Computed values

* AgCuSn in P6̄m2, hexagonal, on the lattice of AgCuGa: r2SCAN-L density of states within about 0.2 eV of the Fermi level 0.237 states/eV per atom, mean Fermi velocity 9.463 10⁵ m/s
* Pb₂AlNbO₆ in I4/m, tetragonal: r²SCAN theoretical band gap 2.9 eV
* BaSbAsO₆ in P312, trigonal, at 4 GPa: LDA volume 14 Å³/atom
* 2H-WSe2 in P63/mmc, +1.5% biaxial strain in the (0001) plane: rev-vdW-DF2 energy relative to the unstrained cell 5.778 meV/atom, mean in-plane stress, positive in tension 3.181 GPa
* LaZnAl in C2/m, monoclinic: MS-PBEl density of states within about 0.2 eV of the Fermi level 0.699 states/eV per atom
* Zr₂CB in Pmma, orthorhombic: PBEsol formation energy -0.6 eV/atom
* CsAuO₂ in C2/m, monoclinic: PBEsol (remark: doubtful) static dielectric constant 9
* Cs₂Li₄PSb in Pmm2, orthorhombic: PBEsol shear modulus (Hill average) 10.87 GPa, Young's modulus (Hill average) 27.35 GPa, Poisson's ratio (Hill average) 0.258, longitudinal speed of sound in a polycrystal 3.156 km/s, transverse speed of sound in a polycrystal 1.802 km/s
* GeCrTe₃ in R3̄, rhombohedral: r2SCAN+rVV10 magnetic moment 0.6 μB/atom [experiment: net moment = 0.6 μB/atom (roughly, at 2 K, by SQUID magnetometry, on a single crystal)]
* CsKH2Br4 in I422: PBEsol lowest optical phonon at the zone centre (negative if imaginary) 24.28 cm⁻¹, mean electronic relative permittivity 2.903, long-wavelength refractive index (mean over directions) 1.704, birefringence (extraordinary less ordinary index) -0.175
* RbRhTe₂ in R3̄m, rhombohedral: r²SCAN volume 30 Å³/atom
* MgCd₂WN₄ in I4̄2m, tetragonal: r²SCAN electron effective mass 0.55 m_e